Formula	Space group	System	Method	Mean atomic volume [Å³/atom]	measured
Ca3N2	R-3c	-	DFT (LDA)	17.4	-
ordered GaSe0.5S0.5	R3m, no. 160	uniaxially strained by -1% along [1-100]	HSE06+D3(BJ)	22.1	-
GaSb	-	-	MS-PBEl	29.4	-
Sc2AuCu	Fm-3m	-	AM05	17.9	-
wolframite-type ZnWO4	-	uniaxially strained by +1% along [010]	DFT (r2SCAN)	11.0	unstrained ZnWO4 (P2/c): volume 11.07 Å³/atom (293 K, diffraction)
ordered Ba0.5Ca0.5As6	Pm, no. 6	-	optB88-vdW	25.6	-
TiZrSnS6	Cm, no. 8	-	HSE06+D3(BJ)	20.6	-
hexagonal FeGe	P6/mmm, no. 191	-	MACE-MPA-0 (machine-learned potential)	14.2	FeGe (P213): volume 12.89 Å³/atom (diffraction)
MnNiGa	I4mm	-	DFT-PBEsol	11.9	-
TbSCl	P4/nmm, no. 129	-	DFT (r2SCAN)	21.2	-
Pb3SnS4	R-3m, no. 166	external pressure of 8 GPa	SCAN	23.2	-
Lu2PdPtP2	Cm, no. 8	-	DFT-PBEsol	17.6	-
ZnInGaTe2Se2	C2, no. 5	-	PBE0	29.3	-
skutterudite CoSb3	-	external pressure of 0.5 GPa	r2SCAN+rVV10	22.8	CoSb3 (Im-3) at ambient pressure: volume 23.69 Å³/atom (diffraction)
NbNi2Al3	P4/mmm, no. 123	-	DFT (r2SCAN)	13.3	-
Au6LiAg	Cmmm, no. 65	uniaxially strained by -0.75% along [010]	DFT (r2SCAN)	17.0	-